{"formula": "tetragonal CuTi", "sg": "P4/nmm, No. 129", "xc": "LDA", "remark": "without LO-TO splitting", "highest optical phonon frequency at Γ [cm⁻¹]": 316}
{"formula": "monoclinic O5TaV", "sg": "Pm, No. 6", "xc": "r2SCAN+rVV10", "calculated smallest direct gap [eV]": 1.666}
{"formula": "tetragonal Ca2MnO6Ti", "sg": "P4/mmm, No. 123", "xc": "PBEsol", "ΔHf [eV per atom]": -2.80}
{"formula": "trigonal N7V3W4", "sg": "P3m1, No. 156", "xc": "PBEsol", "N(E) within ~0.4 eV of EF [states/eV per atom]": 0.419}
{"formula": "rhombohedral Al4CuPt3", "sg": "R3, No. 146", "xc": "PBE", "crystal density [g/cm³]": 10.71, "⟨dNN⟩ [angstrom]": 2.583, "unit-cell parameter a [angstrom]": 6.918, "lattice parameter c [angstrom]": 8.491, "average Cu-site bond length (7 nearest neighbors) [angstrom]": 2.624}
{"formula": "monoclinic CuNi", "sg": "C2/m, No. 12", "case": "-1.2% [010] uniaxial strain", "xc": "CHGNet 0.3.0 (machine-learned potential)", "average volume per atom [Å³ per atom]": 11.2}
{"formula": "trigonal HfTe2", "sg": "P-3m1, No. 164", "xc": "LDA", "lowest Γ-point phonon frequency excluding acoustic modes (imaginary reported as negative) [cm⁻¹]": 105.9}
{"formula": "rock-salt LaN", "sg": "Fm-3m, No. 225", "xc": "PET-OMAD-S (machine-learned potential)", "K0 [GPa]": 173, "lab value": "bulk modulus 135.5 GPa (powder, high-pressure XRD)"}
{"formula": "Sc3GaO6", "sg": "R3", "case": "at 20 GPa", "xc": "r2SCAN+D3(BJ)-ATM", "electron band mass [m_0]": 1.08}
{"formula": "Cu2MgSiO4", "sg": "P-3m1", "case": "at 3 GPa", "xc": "PBE", "average volume per atom [Å³ per atom]": 10.7}
{"formula": "rhombohedral Mg2O5Zn3", "sg": "R3m, No. 160", "xc": "PBE", "average volume per atom [Å³ per atom]": 12.3}
{"formula": "HfTi2VS8", "sg": "P2", "xc": "PBE", "crystal density [g/cm³]": 3.762, "⟨dNN⟩ [angstrom]": 2.321, "unit-cell parameter a [angstrom]": 6.329, "unit-cell parameter b [angstrom]": 6.991, "lattice parameter c [angstrom]": 6.366, "cell angle beta (conventional cell) [degrees]": 114.3}
{"formula": "orthorhombic O4Te3", "sg": "Pmmm, No. 47", "case": "at 8 gigapascals", "xc": "r2SCAN+D3(BJ)-ATM", "average volume per atom [Å³ per atom]": 18.9}
{"formula": "HfTiRuN3", "sg": "P3m1", "xc": "PET-OMAD-S (machine-learned potential)", "ΔHf [eV per atom]": -1.16}
{"formula": "Te2V", "case": "two-dimensional crystal", "xc": "WC", "N(E) within ~0.2 eV of EF [states/eV per atom]": 0.668, "spin polarization near the Fermi level [%]": -21.01, "largest on-site spin moment [Bohr magnetons]": 0.606}
{"formula": "S6TiZr", "case": "two-dimensional crystal, both in-plane lattice constants changed by +4.5%", "xc": "LAK", "calculated band gap [eV]": 1.26}